DFT results

CSn2SiO8 (space group P3m1, #156) | SevenNet-0 (machine-learned potential) | lowest q = 0 optical phonon frequency ν_opt (minus sign if imaginary) -164.4 cm-1
ZrTi2N3 (space group I4/mmm), +1% biaxial strain in the (001) plane | DFT-PBEsol | lowest q = 0 optical phonon frequency ν_opt (minus sign if imaginary) 188.1 cm-1
GaYN2 (space group R3m) | PET-OMat-S (machine-learned potential) | lowest q = 0 optical phonon frequency ν_opt (minus sign if imaginary) 104.6 cm-1
ordered Hg0.5Zn0.5S (space group P3m1, #156), -0.8% uniaxial deformation along [0001] | DFT-PBE | lowest q = 0 optical phonon frequency ν_opt (minus sign if imaginary) 38.00 cm-1
ordered Mg0.5Zn0.5O (space group P4mm, #99) | DFT-PBEsol | lowest q = 0 optical phonon frequency ν_opt (minus sign if imaginary) 98.39 cm-1 | average high-frequency dielectric constant 4.204 | zero-frequency electronic refractive index (directional average) 2.050 | birefringence Δn (ne − no) -0.032
GaRu3C (space group Pm-3m, #221) | optB86b-vdW | lowest q = 0 optical phonon frequency ν_opt (minus sign if imaginary) -72.93 cm-1
B3 BeSe, -1.2% uniaxial deformation along [111] | PBE+D3(BJ) | lowest q = 0 optical phonon frequency ν_opt (minus sign if imaginary) 522.2 cm-1 | average high-frequency dielectric constant 6.071 | zero-frequency electronic refractive index (directional average) 2.464 | birefringence Δn (ne − no) -0.010 [expt.: unstrained BeSe (F-43m): electronic permittivity 6.1]
SbGa2As3 (space group P3m1) | DFT (r2SCAN) | lowest q = 0 optical phonon frequency ν_opt (minus sign if imaginary) 17.65 cm-1
AgAl3 (space group P4/mmm, #123) | DFT-PBEsol | lowest q = 0 optical phonon frequency ν_opt (minus sign if imaginary) 75.54 cm-1
NbP (space group I41md), +1.6% biaxial strain in the (001) plane, other dimensions held | DFT-PBEsol | lowest q = 0 optical phonon frequency ν_opt (minus sign if imaginary) 178.2 cm-1
LiCuS (space group F-43m, #216), under 12 GPa pressure | DFT-PBEsol | lowest q = 0 optical phonon frequency ν_opt (minus sign if imaginary) 234.6 cm-1 | average high-frequency dielectric constant 7.386
NbRu2Al (space group P4/mmm, #123) | PET-OMAD-S (machine-learned potential) | lowest q = 0 optical phonon frequency ν_opt (minus sign if imaginary) 161.6 cm-1
ordered GaP0.75As0.25 (space group P-4m2, #115), (001)-plane biaxial strain: -1.6% | GFN1-xTB (tight binding) | lowest q = 0 optical phonon frequency ν_opt (minus sign if imaginary) 64.35 cm-1
ordered AlAs0.5Sb0.5 (space group P-4m2, #115) | DFT-PBE | lowest q = 0 optical phonon frequency ν_opt (minus sign if imaginary) 80.86 cm-1
Cd2ZnTe3 (space group Imm2, #44), [001] axis strained by +1.5%, remaining dimensions unchanged | DFT-PBEsol | lowest q = 0 optical phonon frequency ν_opt (minus sign if imaginary) 37.16 cm-1
TaSnSe4 (space group P-6m2, #187) | rev-vdW-DF2 | lowest q = 0 optical phonon frequency ν_opt (minus sign if imaginary) 12.77 cm-1
NbW6 (space group Fmmm) | GFN1-xTB (tight binding) | lowest q = 0 optical phonon frequency ν_opt (minus sign if imaginary) 44.20 cm-1
Sr2MgMoO6 (space group I4/m, #87), +2.4% uniaxial deformation along [100] | PET-OMat-S (machine-learned potential) | lowest q = 0 optical phonon frequency ν_opt (minus sign if imaginary) -53.57 cm-1
Na6CS (space group P-6m2, #187) | PET-OMat-S (machine-learned potential) | lowest q = 0 optical phonon frequency ν_opt (minus sign if imaginary) 67.44 cm-1
BaAlGeH (space group P3m1, #156) | DFT-PBEsol | lowest q = 0 optical phonon frequency ν_opt (minus sign if imaginary) 106.6 cm-1
Ca6AgIn (space group P-6m2, #187) | DFT-PBEsol | lowest q = 0 optical phonon frequency ν_opt (minus sign if imaginary) -73.04 cm-1
LiZnPTe4 (space group I-4) | PET-MAD-S 1.6 (machine-learned potential) | lowest q = 0 optical phonon frequency ν_opt (minus sign if imaginary) 36.00 cm-1
HgZnTe2 (space group P-4m2), -0.75% uniaxial strain along [110] | Stillinger-Weber (force field) | lowest q = 0 optical phonon frequency ν_opt (minus sign if imaginary) 63.89 cm-1
ordered AlSe0.5S0.5 (space group P-3m1, #164), using the Ga2SeS cell parameters | PBE+D3(BJ) | lowest q = 0 optical phonon frequency ν_opt (minus sign if imaginary) 27.66 cm-1 | average high-frequency dielectric constant 6.415 | zero-frequency electronic refractive index (directional average) 2.533 | birefringence Δn (ne − no) -0.280
hexagonal ZnS | DFT-PBEsol | lowest q = 0 optical phonon frequency ν_opt (minus sign if imaginary) 69.09 cm-1 | average high-frequency dielectric constant 6.013 [expt.: ZnS (phase not stated): electronic permittivity 5]
ordered Cd0.5Zn0.5BrI (space group Pmm2, #25) | PBE+D3(BJ) | lowest q = 0 optical phonon frequency ν_opt (minus sign if imaginary) 25.50 cm-1 | average high-frequency dielectric constant 4.265 | zero-frequency electronic refractive index (directional average) 2.065
PbCdS2 (space group R-3m), on the lattice of PbCdSe2 | PET-MAD-S 1.6 (machine-learned potential) | lowest q = 0 optical phonon frequency ν_opt (minus sign if imaginary) -58.51 cm-1
BaLu2Zr (space group P-6m2) | PET-OMat-S (machine-learned potential) | lowest q = 0 optical phonon frequency ν_opt (minus sign if imaginary) 17.86 cm-1
anatase-type SnO2, (001)-plane biaxial strain: -1.2% | DFT-PBEsol | lowest q = 0 optical phonon frequency ν_opt (minus sign if imaginary) 146.4 cm-1 | average high-frequency dielectric constant 4.148 | zero-frequency electronic refractive index (directional average) 2.037 [expt.: unstrained SnO2 (P42/mnm): refractive index 2 (mean index); unstrained SnO2 (rutile, P42/mnm): electronic permittivity 3.9]
HfNb5C3N3 (space group Cm, #8) | PET-OMAD-S (machine-learned potential) | lowest q = 0 optical phonon frequency ν_opt (minus sign if imaginary) 116.3 cm-1
BiRuO3 (space group R3c, #161) | MACE-MPA-0 (machine-learned potential) | lowest q = 0 optical phonon frequency ν_opt (minus sign if imaginary) 89.62 cm-1
RhCoAl2 (space group C2/m) | PET-OMat-S (machine-learned potential) (remark: not the ground state) | lowest q = 0 optical phonon frequency ν_opt (minus sign if imaginary) 139.3 cm-1